Calculated properties

[SevenNet-l3i5 (machine-learned potential)] orthorhombic Fe3Ni3AlSb (space group Amm2): Hill shear modulus = 46.33 GPa, Hill Young's modulus EH = 126.7 GPa, Poisson's ratio νH in the Hill approximation = 0.367, polycrystalline longitudinal elastic wave velocity vl = 5.209 km s⁻¹, transverse acoustic velocity vT in polycrystalline form = 2.387 km s⁻¹, Debye temperature from elastic constants = 344.5 K
[DFT-PBEsol] monoclinic ordered Ta0.5Nb0.5Al3 (space group C2/m): density of electronic states g(E) within roughly 0.2 eV on either side of the Fermi level = 0.139 states/eV per atom
[DFT-PBEsol] monoclinic Mg2ZnO3 (space group C2/m), -3% biaxial strain in the (001) plane, other dimensions held: effective mass of electrons = 0.32 m_e
[DFT-PBEsol] orthorhombic Pb3SnTi2O9 (space group Cmmm): average volume per atom = 12.6 Å³ per atom
[DFT-PBEsol] monoclinic Nb3ZrCN3 (space group Pm): density of electronic states g(E) within roughly 0.2 eV on either side of the Fermi level = 0.379 states/eV per atom
[HSE06@PBE] 4H-silicon carbide, +2.4% biaxial strain in the (0001) plane: calculated band-gap energy = 3.00 eV [experimental value: unstrained SiC (4H, P63mc): band gap 3.1 eV (298 K)]
[SevenNet-0 (machine-learned potential)] Ti2V2Mn2FeCo (space group P4mm), -2% uniaxial strain along [001]: average volume per atom = 12.3 Å³ per atom
[DFT (r2SCAN)] cubic TiNbMo2 (space group Fm-3m): N(EF) = 1.146 states/eV per atom, ⟨vF⟩ = 4.957 10⁵ m/s, Hill shear modulus = 36.42 GPa, Hill Young's modulus EH = 103.0 GPa, second-order elastic constant C11 = 292.6 GPa, second-order elastic constant C12 = 154.4 GPa
[DFT-PBE] ilmenite-type zinc metagermanate, -1% biaxial strain in the (10-10) plane: unit-cell parameter c = 13.91 angstrom, D_calc = 6.064 g/cm^3, average nearest-neighbour interatomic distance = 1.919 angstrom, d_min(Zn–first shell) = 2.002 angstrom, largest Zn–ligand distance in the first coordination shell = 2.017 angstrom, perpendicular strain ε⊥ along the (10-10) normal = 0.807 % [experimental value: ZnGeO3 (ilmenite type, high-pressure phase, R-3): a = 4.957, c = 13.86 Å]
[PET-OMat-S (machine-learned potential)] orthorhombic Ti4TaNb2Al9 (space group Pmmm), +2% biaxial strain in the (010) plane: energy relative to the unstrained structure = 9.024 meV atom⁻¹, direction-averaged in-plane stress σip (positive for tension) = 4.420 GPa
[DFT-PBEsol] Cs2LiGaCl6 (space group Fm-3m) (remark: doubtful): directionally averaged hole effective mass (harmonic mean) = 1.319 m_e
[SevenNet-0 (machine-learned potential)] HgZnS2 (space group R-3m) (remark: without LO-TO splitting): ω_max(Γ) = 262 1/cm
[DFT-PBE] rhombohedral RbYS2 (space group R-3m), +2% biaxial strain in the (11-20) plane, other dimensions held (remark: without LO-TO splitting): ω_max(Γ) = 253 1/cm
[PET-MAD-S 1.6 (machine-learned potential)] rhombohedral Ni3SnPbS2 (space group R-3m), +3% biaxial strain in the (0001) plane: average volume per atom = 17.5 Å³ per atom
[SevenNet-l3i5 (machine-learned potential)] rhombohedral Sb (space group R-3m), at 1 GPa: average volume per atom = 31.3 Å³ per atom [experimental value: Sb (R-3m) at ambient pressure: volume 30.21 Å³/atom (299 K, diffraction)]
[SevenNet-0 (machine-learned potential)] SrCd2Sb2 (space group P-3m1): lowest optical phonon frequency at Γ (imaginary shown as negative) = 34.78 1/cm
[MACE-MPA-0 (machine-learned potential)] rhombohedral Cu2BiCl (space group R3m): lowest optical phonon frequency at Γ (imaginary shown as negative) = 34.98 1/cm
[PET-OMat-S (machine-learned potential)] rhombohedral SnSi6C7 (space group R3m), at 4 GPa: average volume per atom = 11.0 Å³ per atom
[DFT-PBE] orthorhombic TiTaMo4 (space group Amm2), +2.4% uniaxial strain along [001], other dimensions held: density of electronic states g(E) within roughly 0.2 eV on either side of the Fermi level = 0.678 states/eV per atom, energy relative to the unstrained structure = 9.387 meV atom⁻¹, σ (uniaxial, tension positive) = 7.383 GPa
[LAK] Ga4AlP5 (space group R3m), +4.5% shear strain between [11-20] and [1-100]: directionally averaged hole effective mass (harmonic mean) = 0.293 m_e
[SCAN] Ti3Co3PbSi2 (space group P-62m): calculated band-gap energy = 0.00 eV
[hybrid DFT (HSE06)] 1T-SnSSe: calculated minimum direct energy gap = 2.107 eV
[PET-OMat-S (machine-learned potential)] tetragonal CuSiP2 (space group I-42d), +2.4% biaxial strain in the (001) plane: average volume per atom = 18.3 Å³ per atom
[GFN1-xTB (tight binding)] Nb2MoS4Se2, sheet: density of electronic states g(E) within roughly 0.2 eV on either side of the Fermi level = 1.029 states/eV per atom